Benchmark for MnPd5P (P4/mmm)

Lattice constant c: expt.: 6.867 Å (tetragonal anti-CeCoIn5 type, 300 K, single-crystal XRD) | calculated: PBEsol 6.745 Å
Net moment: expt.: 0.5714 μB (saturation moment per atom, anti-CeCoIn5-type tetragonal, powder, 2 K, isothermal magnetization) | calculated: r2SCAN 0.662 μB/atom; HSE06 0.677 μB/atom; TASK 0.667 μB/atom; PBEsol+SOC 0.629 μB/atom; WC 0.628 μB/atom; PBEsol 0.629 μB/atom; AM05 0.631 μB/atom; HSE12 0.681 μB/atom
Lattice constant a: expt.: 3.899 Å (tetragonal anti-CeCoIn5 type, 300 K, single-crystal XRD) | calculated: PBEsol 3.877 Å